DFT results

monoclinic Pb$_{2}$PdAgPt$_{4}$ (space group C2/m, #12), in the unit cell of Pt$_{4}$AgPdGe$_{2}$ by HSE12s+SOC → calculated band gap 0.00 eV
rhombohedral Si$_{9}$C$_{7}$ (space group R3m, #160) by vdW-DF2 → calculated band gap 0.00 eV
CaReSb₂ (space group P4/nmm, no. 129), in the CaMnSb₂ lattice by HSEsol → calculated band gap 0.00 eV
orthorhombic Ga$_{2}$Ca$_{2}$O$_{5}$ (space group Ima2, #46), [010] axis strained uniaxially by +1.2% by WC → calculated band gap 2.22 eV
MgC2 (space group P42/mnm), +0.75% biaxial strain in the (110) plane by PBEsol → calculated band gap 2.37 eV
orthorhombic Au$_{2}$Lu (space group Cmmm, #65), in the unit cell of UAu$_{2}$ by HSE06 → calculated band gap 0.00 eV
tetragonal Al$_{4}$NiCoRu$_{2}$ (space group P4mm, #99) by HSE06 → calculated band gap 0.00 eV
orthorhombic NiLa$_{2}$O$_{4}$ (space group Cmce, #64) by HSE06 → calculated band gap 2.18 eV; vs experiment: band gap = 4.0 eV (charge-transfer gap from optical and X-ray absorption spectra)
tetragonal AlAgSe$_{2}$ (space group P$\bar{4}$m2, #115), -3% biaxial strain parallel to (001) by PBEsol → calculated band gap 0.75 eV; vs experiment: unstrained AlAgSe2 (chalcopyrite, I-42d): band gap = 2.55 eV
Cd2Zn2Se3Te (space group C2), +1% biaxial strain in the (001) plane by HSE06 → calculated band gap 1.64 eV
CoCrS2Br2, sheet, +2% uniaxial strain along a shortest lattice vector by HSE06 → calculated band gap 1.40 eV
Li3MgMo2Pd18 (space group I4mm) by PBEsol → calculated band gap 0.00 eV
rhombohedral Sc$_{2}$SeTe$_{2}$ (space group R3m, #160), -2.4% biaxial strain parallel to (0001) by HSE06 → calculated band gap 0.71 eV
monoclinic B$_{6}$As$_{5}$Sb (space group Pm, #6), ε$_{biax}$ = -3% in the (100) plane, all other strains zero by PBEsol+D3(BJ) → calculated band gap 0.52 eV
WC-type TaC by HSE06 → calculated band gap 0.00 eV
monoclinic AlNiCoSi$_{2}$ (space group P2/c, #13) by r²SCAN → calculated band gap 0.00 eV
orthorhombic Pt$_{8}$VNb$_{3}$ (space group Immm, #71) by HSE06 → calculated band gap 0.00 eV
double perovskite TaAlSr$_{2}$O$_{6}$ (space group Fm$\bar{3}$m, #225), [110] axis strained uniaxially by +2% by TPSSh → calculated band gap 4.49 eV
CmPt2 (space group Fd-3m), -1% uniaxial strain along [111] by PBEsol → calculated band gap 0.00 eV
ScSbTe3 (space group Cmc21) by rev-vdW-DF2 → calculated band gap 0.60 eV
La3NOS2 (space group C2/m) by r²SCAN → calculated band gap 2.29 eV
monoclinic MnHgCl$_{6}$ (space group C2/m, #12) by HSE06 → calculated band gap 1.39 eV
monoclinic C$_{4}$H$_{7}$I$_{2}$NS$_{2}$ (space group Cc, #9) by mBJ → calculated band gap 2.69 eV
rhombohedral Ir$_{4}$As$_{4}$TeS$_{3}$ (space group R3, #146) by HSE06 → calculated band gap 1.99 eV
orthorhombic In$_{3}$Zr$_{5}$ (space group Cmmm, #65) by HSE12s → calculated band gap 0.00 eV
monoclinic Pt$_{4}$SnS$_{10}$ (space group C2/m, #12), at 1.5 GPa by HSE06+D3(BJ) → calculated band gap 1.25 eV
cubic Sn$_{2}$PbCaO$_{6}$ (space group Fm$\bar{3}$m, #225) by HSE06 → calculated band gap 3.26 eV
tetragonal ZnNiC$_{4}$N$_{4}$ (space group P4$_{2}$/mcm, #132) by HSE06 → calculated band gap 5.32 eV
monoclinic Al$_{2}$SeSCl$_{2}$ (space group Pm, #6), [010] axis strained uniaxially by -2.4% by QSGW → calculated band gap 6.09 eV
tetragonal In$_{4}$N$_{2}$AsSb (space group P$\bar{4}$m2, #115) by HSE06 → calculated band gap 0.00 eV
α-Ga$_{2}$O$_{3}$, +6.75% shear deformation between [11$\bar{2}$0] and [1$\bar{1}$00] by mTASK → calculated band gap 4.37 eV; vs experiment: unstrained Ga2O3 (α, corundum, R-3c): band gap = 5.1 eV
tetragonal Pb$_{2}$CaS$_{3}$ (space group I4/mmm, #139) by TASK → calculated band gap 2.06 eV